First-principles data

ScGaO3 (R-3) / HSE06 hybrid DFT / calculated E_g 6.28 eV
SnSi2Ge3 (I-4m2), (100) surface, 8.1 Å film, hydrogen-capped / HSE06 hybrid DFT / calculated E_g 1.54 eV
zirconium titanate (P21212, No. 18), (010) surface plane, slab thickness = 10.3 Å / HSE06 hybrid DFT / calculated E_g 4.43 eV; vs experimental value: bulk ZrTiO4 (alloy, Pbcn): band gap = 3.65 eV (diffuse reflectance at room temperature)
tellurium-I, (0001) surface plane, slab thickness = 10.0 Å / PBEsol+SOC / calculated E_g 0.00 eV; vs experimental value: bulk Te (trigonal, P3121): band gap = 0.32 eV (quoted from earlier literature)
Pb5Se3Te2 (C2/m, No. 12), (100) surface plane, slab thickness = 19.4 Å / HSE06 hybrid DFT / calculated E_g 1.03 eV
Ti2Ag (I4/mmm, No. 139), (001) surface plane, slab thickness = 11.9 Å / DFT-LDA / calculated E_g 0.00 eV
YTaO4 (P21) / DFT (PBEsol) / calculated E_g 3.12 eV; vs experimental value: YTaO4 (P2/c): band gap = 5.1 eV (powder, absorption edge and luminescence excitation)
BiSbI6 (P312), sheet, 2 layers / PBE+D3(BJ) / calculated E_g 2.12 eV
CoCu (Pmmn, No. 59), (001) surface plane, slab thickness = 15.0 Å / DFT (PBEsol) / calculated E_g 0.00 eV
vacancy-ordered double perovskite cesium tin(IV) iodide, (111) surface plane, slab thickness = 20.0 Å / HSE03 / calculated E_g 0.77 eV
SiCO4 (Cc, No. 9) / rev-vdW-DF2 / calculated E_g 5.62 eV
tantalum (Im-3m, No. 229), (111) surface plane, slab thickness = 6.7 Å / DFT (PBE) / calculated E_g 0.00 eV; vs experimental value: bulk Ta (Im-3m): band gap = 0 eV (a metal, no gap)
Mo2CoS4 (C2/m, No. 12) / RPBE / calculated E_g 0.00 eV
CdZnNbVO7 (P1, No. 1) / AM05 / calculated E_g 2.74 eV
germanium dioxide (P6422, No. 181) / HSE06+D3(BJ) / calculated E_g 5.16 eV; vs experimental value: GeO2 (rutile, P42/mnm): band gap = 4.68 eV (10 K, optical absorption)
Al3InGa2P3As3 (Cm, No. 8) / PBEsol+D3(BJ) / calculated E_g 1.30 eV
orthorhombic perovskite calcium ruthenium trioxide / HSE06+D3(BJ) / calculated E_g 0.00 eV; vs experimental value: band gap = 0 eV (a metal, no gap)
InGaAs2 (P3m1, No. 156) / HSE06+D4 / calculated E_g 0.46 eV; vs experimental value: Ga0.5In0.5As (alloy): band gap = 0.8 eV (polycrystal, 100 K, direct, n = 5e16 to 2.5e18 cm-3, photoconductivity)
rock-salt barium telluride (Fm-3m, No. 225), (110) surface plane, slab thickness = 22.6 Å / HSE06@PBE / calculated E_g 2.00 eV
Ti2CoAl3 (P4mm), (110) surface, 8.2 Å film / r2SCAN meta-GGA / calculated E_g 0.00 eV
hexagonal GST124 (R-3m, No. 166), (10-11) surface plane, slab thickness = 11.2 Å / DFT (PBE) / calculated E_g 0.00 eV
Au9HgSn2 (C2) / PBE+D3(BJ) / calculated E_g 0.00 eV
W2MoS3Se3 (Cm), sheet, 2 layers / HSE06@PBE / calculated E_g 1.77 eV
Ti3CN2 (P-3m1), (10-10) surface, 7.8 Å film / DFT (PBEsol) / calculated E_g 0.00 eV